Formula & Space group & System & Method & Result & expt. \\
\hline
Li3ZnAlS4 & P1 & - & r²SCANh & theoretical lowest direct bandgap 4.73 eV; density 2.39 g/cm^3 & - \\
Cu3VO4 & I-42m & - & HSE06 hybrid DFT & theoretical E_gap 1.8 eV & optical gap 1.17 eV (roughly, at an unstated temperature, by diffuse reflectance, on a powder) \\
LiTlPdF6 & P-31c & - & r2SCAN meta-GGA & mean atomic volume 13 Å^3/atom & - \\
KLi6AsSe2 & P4/nmm & - & r2SCAN meta-GGA & mean atomic volume 18 Å^3/atom & - \\
GaAl2CrO6 & Cm & - & r²SCAN+U & maximum local magnetic moment 2.38 μ_B; μ0M 0.00 T; energy change from FM to the most stable non-FM ordering -8.9 meV per magnetic atom & - \\
ordered Hf0.5Zr0.5Re2 & P-3m1 & - & GGA-PBE & magnetic moment 0.0 μB per atom & - \\
vacancy-ordered double perovskite Cs2TeCl6 & Fm-3m & - & GGA-PBE & theoretical E_gap 2.8 eV & optical gap 3.15 eV (powder, 300 K, UV-vis absorption) \\
Cs3NiSiO5 & P21/m & - & r²SCAN+U & density 4.25 g/cm^3; decomposition energy ΔEd (compound minus competing phases) 58 meV per atom & - \\
Y2Al2C3 & R-3m & - & r²SCAN+D3 & mean atomic volume 14 Å^3/atom & - \\
Ca2FePt7P3 & I-4m2 & double counting: fixed, kelvin: 600 & PBEsol+DMFT at 600 K with a fixed double counting & share of the density of states projected onto magnetic ions at the poorer gap edge in dynamical mean-field theory (0 if there is no gap or a wide band sets it) 0.0 % & - \\
Re2FeB2 & Immm & - & r2SCAN meta-GGA & bulk modulus 344 GPa & - \\
trigonal Mg3Bi2 & - & - & GGA-PBE & density 5.69 g/cm^3; decomposition energy ΔEd (compound minus competing phases) -43 meV per atom; cohesive energy Ec 2.14 eV atom⁻¹; total density of states (TDOS) at EF 0.06 per eV per atom & density 5.94 g/cm³ (hexagonal) \\
RuP4 & P-1 & - & HSE06 hybrid DFT & theoretical E_gap 1.6 eV & RuP4 (r, CdP4 type, P21/c): band gap 0.38 eV (powder, 300 to 500 K, thermal gap, twice the resistivity activation energy, resistivity vs temperature) \\
KCoAsO4 & R-3 & - & r²SCAN+U+rVV10 & maximum local magnetic moment 2.61 μ_B; μ0M 0.00 T; energy change from FM to the most stable non-FM ordering -1 meV per magnetic atom & saturation moment per atom 0.3143 μB (powder, in a saturating field, 2 K, SQUID magnetisation) \\
NaInF4 & P21/c & - & r2SCAN meta-GGA & density 4.12 g/cm^3; cohesive energy Ec 4.06 eV atom⁻¹ & - \\
RbPbCl3 & Cmmm & - & r²SCAN+rVV10 & formation energy per atom -1.7 eV atom⁻¹ & - \\